DFT results

Crystal	Space group	Functional	Remark	Formation energy [eV per atom]	lab value
TiNiCuAl	F-43m, #216	r²SCAN+rVV10	-	-0.51	-
Ga4PN2Sb	Pm, #6	vdW-DF3-opt1	-	-0.18	-
Al4Pt2GaSi	P-6m2, #187	PBEsol	-	-0.37	-
CdRhPdZn	F-43m, #216	OFR2	-	-0.32	-
MgCu2Sn	Fm-3m	PBEsol	-	-0.06	-
SrCa2Sb2	P-3m1, #164	mBEEF	-	-1.13	-
Au2Pd2SnSb	I4mm, #107	LAK	doubtful: it includes the strain energy of another functional's geometry	-0.15	-
AgCs2AlF6	Fm-3m, #225	PBEsol	-	-2.80	-
Ta2WRu	Fm-3m, #225	mBEEF	-	-0.32	-
HfZrTa2Si2	Cm, #8	r²SCAN+SOC	-	-0.68	-
Sc2SbS	R3m, #160	HSE06	doubtful: it includes the strain energy of another functional's geometry	-1.37	-
InScY4Sb6	Cm	vdW-DF-cx	doubtful: it includes the strain energy of another functional's geometry	-0.63	-
BaMg2ZnGa	I4mm, #107	r²SCAN	-	-0.27	-
RhGa3	Pm-3m, #221	PET-OMat-S (machine-learned potential)	-	-0.16	RhGa3 (P42/mnm): formation enthalpy = -179.6 kJ/mol (powder, high-temperature direct synthesis calorimetry)
ZnCd2Hg3Te6	P3m1, #156	r²SCAN+rVV10+SOC	-	-0.34	-
Ba2Pt2Zn	Immm	r²SCAN	-	-0.74	-
ZnSnAsSb	Cc	r²SCAN	-	-0.17	-
W3Mo5	Im-3m, #229	PBEsol	-	-0.01	-
MnPdO4	P-1, #2	rVV10	-	-1.13	-
ZrPtSn	F-43m	PBEsol	-	-1.07	-
Cd3Zn2Se4Te	Cm, #8	PBEsol	-	-0.55	-
CdCN2	R-3m, #166	LDA	doubtful: it includes the strain energy of another functional's geometry	-0.03	-
ZnPtO3	R3c, #161	r²SCAN	-	-0.99	-
Cu2CdGeSeSTe2	Cm	optPBE-vdW	-	-0.27	-